First-principles data

At the PBEsol level, CrFeCo4Ge2 [R-3m] (+1% biaxial strain in the (0001) plane) shows a total magnetic moment per atom of 1.24 μB/atom. According to PET-OMat-S (machine-learned potential), antifluorite dicopper selenide has a cell volume per atom of 16.5 A^3/atom. Experimentally, Cu2Se (F-43m) has a volume of 16.60 Å³/atom (diffraction). According to PET-MAD-S 1.6 (machine-learned potential), Al3B2InN6 [P3m1] has a modulus of rigidity (Hill average) of 53.70 GPa, an aggregate Young's modulus Y (VRH) of 148.4 GPa, an elastic stiffness c11 of 251.1 GPa, an elastic stiffness c12 of 224.0 GPa, an elastic stiffness c13 of 98.02 GPa and an elastic stiffness c33 of 571.6 GPa. At the PET-OMat-S (machine-learned potential) level, C2Ge3Si3Zr2 [R3m] shows a ΔH_f of 0.16 eV atom⁻¹. According to LDA, HfZr2TiSi8 [Cm] has a N(E) within ~0.4 eV of E_F of 0.268 states/eV per atom. According to PBEsol+U, B1 neodymium monosulfide (+2.4% [001] uniaxial strain, lateral dimensions fixed) has a N(E) within ~0.2 eV of E_F of 0.537 states/eV per atom, a ⟨v_F⟩ of 6.731 10⁵ m/s, a spin polarization near E_F of 26.63 %, a largest local magnetic moment (spin contribution) of 2.949 μB, a strain energy E_s of 8.381 meV per atom and a uniaxial normal stress (compression negative) of 4.808 GPa. At the TPSS level, HfTi [Pm-3m] shows a N(E) within ~0.2 eV of E_F of 2.148 states/eV per atom and a ⟨v_F⟩ of 3.045 10⁵ m/s. At the revTPSS level, Si5Sn [Imm2] (under 1.5 GPa) (remark: doubtful: the gap is so narrow that the bands may be inverted) shows an effective mass of electrons of 0.26 m0.